* Sr2N2Cl in C2/c, -3% biaxial strain in the (001) plane: HISS theoretical band gap 0.00 eV
* TaS2 in R-3m, -0.8% biaxial strain in the (0001) plane: r²SCAN+rVV10 theoretical band gap 0.00 eV
* VInSbF6 in P3, +2% biaxial strain in the (0001) plane, other dimensions held: hybrid DFT (HSE06) theoretical band gap 2.64 eV
* Ga2AsSb in I-42d: HSE12 theoretical band gap 1.25 eV [expt.: GaAs0.5Sb0.5 (alloy, F-43m): band gap = 0.81 eV]
* ordered Si<sub>0.5</sub>Ge<sub>0.5</sub> in R3m, no. 160: HISS theoretical band gap 1.35 eV [expt.: Si0.5Ge0.5 (alloy, amorphous): optical gap = 1.45 eV (film, hydrogenated a-Si,Ge:H, about 50 at.% Ge, glow discharge, Tauc plot)]
* Rb<sub>2</sub>K<sub>2</sub>BeAsP in R3m, no. 160, -3% uniaxial strain along [11-20], other dimensions held: r²SCAN0 theoretical band gap 2.39 eV
* SnGeO4 in P-421m: HISS theoretical band gap 4.59 eV
* RbCdAsBr3Cl3 in P1: PBE0+SOC theoretical band gap 4.68 eV
* AlB4N5 in I-4m2, -2% uniaxial strain along [110]: MVS theoretical band gap 3.70 eV
* ordered Sn<sub>2.5</sub>Si<sub>1.5</sub>C in R3m, no. 160: HSE03 theoretical band gap 0.00 eV
* NbV<sub>3</sub>Ni<sub>2</sub> in Fmm2, no. 42, on the lattice of Ta3NbNi2: hybrid DFT (HSE06) theoretical band gap 0.00 eV
* BeHgGe2P4 in I-4: hybrid DFT (HSE06) theoretical band gap 1.60 eV
* Pb<sub>3</sub>Si<sub>5</sub> in R3m, no. 160: SCAN theoretical band gap 0.00 eV
* Mg<sub>2</sub>ScSn in P4/mmm, no. 123, at 4 GPa: hybrid DFT (HSE06) theoretical band gap 0.00 eV
* orthorhombic lanthanum gallate, +2.4% shear strain between [100] and [010]: DFT (r2SCAN) theoretical band gap 4.32 eV [expt.: unstrained LaGaO3 (Pnma): band gap = 4.4 eV]
* MoN (molybdenum mononitride) in Pnma, no. 62: OFR2 theoretical band gap 0.00 eV [expt.: MoN (phase not stated): band gap = 0 eV (a metal, no gap)]
* YVO4 in I41/amd, +4.5% shear strain between [001] and [100]: DFT (LDA) theoretical band gap 2.93 eV [expt.: unstrained YVO4 (I41/amd): band gap = 3.7 eV (phosphor host, Eu activated)]
* AlBN<sub>2</sub> in Pm, no. 6, +1% uniaxial strain along [100]: hybrid DFT (HSE06) theoretical band gap 2.69 eV
* Ca<sub>2</sub>TeBr<sub>2</sub> in C2/m, no. 12: rVV10 theoretical band gap 2.42 eV
* K<sub>2</sub>GeClBr<sub>3</sub> in Immm, no. 71: WC theoretical band gap 1.18 eV
* LiIrTe<sub>2</sub> in P-3m1, no. 164, +6.75% shear strain between [11-20] and [1-100]: DFT (r2SCAN) (remark: doubtful: the gap is so narrow that the bands may be crossed or inverted) theoretical band gap 0.03 eV
* Ga<sub>4</sub>P<sub>3</sub>N in P6<sub>3</sub>mc, no. 186: DFT-PBEsol theoretical band gap 0.46 eV
* Hf<sub>5</sub>Zn in P4/mmm, no. 123: vdW-DF3-opt1 theoretical band gap 0.00 eV
* chalcopyrite zinc silicon nitride: GW (G₀W₀@r²SCAN) theoretical band gap 4.81 eV